{"formula": "rhombohedral PtNiTe2 (platinum nickel telluride)", "sg": "R3m, #160", "case": "-1.6% biaxial strain in the (0001) plane", "xc": "PET-OMAD-S (machine-learned potential)", "volume per atom [Å3/atom]": 21}
{"formula": "TaMoN2", "sg": "P3m1", "xc": "GGA-PBE", "mean density of states in a window of roughly ±0.4 eV centred on E_F [states/eV per atom]": 0.370}
{"formula": "Ru", "sg": "Im-3m", "observed": "Ru (P63/mmc): volume = 13.55 Å³/atom (diffraction)", "xc": "GFN1-xTB (tight binding)", "volume per atom [Å3/atom]": 15}
{"formula": "rhombohedral In3BP4", "sg": "R3m, #160", "xc": "GGA-PBE", "remark": "doubtful: it includes the strain energy of another functional's geometry", "E_f [eV atom⁻¹]": 0.0}